First-principles data

Compound & Symmetry & Case & Theory & Remark & Result & experiment \\
\hline
SrLaNi8B2 & P6/mmm & (0001) surface, no spin & GGA-PBEsol & - & surface energy γ 1.93 J m⁻² & - \\
Al$_2$InN$_3$ & Cmc2$_1$, #36 & - & r²SCAN & - & ε$_{elec}$ from r2SCAN 5.05 & - \\
β-Sr2SiO4 & P21/c & - & G₀W₀@r2SCAN & - & computed fundamental band gap from G₀W₀ 7.50 eV & - \\
NdHf2F11 & Ibam & - & r²SCAN & - & mass density 5.57 g cm⁻³; signed distance to the hull of all other phases (positive above) 7 meV/atom & - \\
Zr2CuSb3 & P-4m2 & - & r2SCAN+rVV10 & - & mean atomic volume 21.9 Å³ per atom & volume = 22.51 Å³/atom (diffraction) \\
Ga$_2$O$_8$V$_3$ & Cmce, #64 & - & r2SCAN+rVV10 & - & net magnetization 0.00 Bohr magnetons per atom & - \\
CTaTi(10$\bar{1}$2) surface & P3m1, #156 & - & r²SCAN & - & surface energy γ 2.40 J m⁻² & - \\
BeZnGe2As4 & I-4 & (121) surface & r²SCAN & - & surface energy γ 0.83 J m⁻² & - \\
Er$_2$MgTe$_4$(100) surface & Fd$\bar{3}$m, #227 & - & r2SCAN+rVV10 & - & surface energy γ 0.61 J m⁻² & - \\
C$_2$HfTa & R$\bar{3}$m, #166 & single niobium impurity atom & r²SCAN & - & solution energy of Nb -1.32 eV; E$_{sol}$(Nb) at the solubility limit -0.02 eV; V(cell with one Nb solute) − V(pristine cell) 0.4 Å3 & - \\
dehydrated dioptase (CuO$_3$Si) & - & - & r²SCAN & - & computed band gap 1.84 eV & band gap = 3.52 eV (dehydrated dioptase, powder, 300 K, UV-VIS reflectance) \\
AlNY$_3$ & Pm$\bar{3}$m, #221 & - & r²SCAN & - & computed band gap 0.00 eV & - \\
AsBePSn(10$\bar{1}$) surface & Cc, #9 & - & r²SCAN & - & surface energy γ 0.95 J m⁻² & - \\
Sn$_2$Sr & P$\bar{3}$m1, #164 & - & r2SCAN+rVV10 & - & mass density 5.53 g cm⁻³; signed distance to the hull of all other phases (positive above) 8 meV/atom; E$_{coh}$ 3.58 eV atom⁻¹; DOS(E$_F$) 0.09 per eV per atom & - \\
AgSe$_2$Tb & I4$_1$md, #109 & - & HSE & - & heat of formation -1.39 eV atom⁻¹ & - \\
As$_{24}$Co$_{23}$InRh$_{24}$ & Pm, #6 & - & r²SCAN & the magnetic order is undecided & maximum atomic magnetic moment μ$_{max}$ 1.29 μ_B; saturation magnetization 0.20 T; abs(P(E$_F$)) 42 %; magnetic energy difference ΔE = E$_{other}$ − E$_{FM}$ (lowest-energy other order) 3 meV per magnetic atom & - \\
La$_4$OZn$_2$(100) surface & Fd$\bar{3}$m, #227 & - & r²SCAN & - & r2SCAN energy change on adsorption of H$_2$ without dissociation -0.23 eV & - \\
Cu2ZnSiTe4 & I-4 & (100) surface & r2SCAN+rVV10 & - & surface energy γ 0.72 J m⁻² & - \\
CaAl(HPO$_4$)(PO$_4$)·2H$_2$O(001) surface & P2$_1$, #4 & alternative termination & r2SCAN+rVV10 & - & surface energy γ 0.63 J m⁻² & - \\
La3Pd4Ga7 & C2/m & (20-1) surface & r²SCAN & - & work function 3.75 eV & - \\
Al$_2$C$_2$Hf$_3$Ta(10$\bar{1}$0) surface & P3m1, #156 & - & r2SCAN+rVV10 & - & surface energy γ 2.28 J m⁻² & - \\
AgMgPd$_2$ & Fm$\bar{3}$m, #225 & - & r²SCAN & - & mass density 9.04 g cm⁻³; signed distance to the hull of all other phases (positive above) 9 meV/atom; E$_{coh}$ 3.63 eV atom⁻¹; DOS(E$_F$) 0.17 per eV per atom & - \\
Ga$_3$InN$_4$ & Pmn2$_1$, #31 & - & HSE06 with spin-orbit coupling where it matters, at 300 K & - & HSE06 density-of-states hole mass m$_{dh}$ 1.55 m_e & - \\
Fe$_3$Se$_4$ & C2/m, #12 & - & r²SCAN & - & mass density 5.58 g cm⁻³; signed distance to the hull of all other phases (positive above) 83 meV/atom; E$_{coh}$ 3.77 eV atom⁻¹; DOS(E$_F$) 0.46 per eV per atom & density = 6.52 g/cm³ (monoclinic, pseudo NiAs type, powder, 293 K, X-ray density from cell, neutron diffraction) \\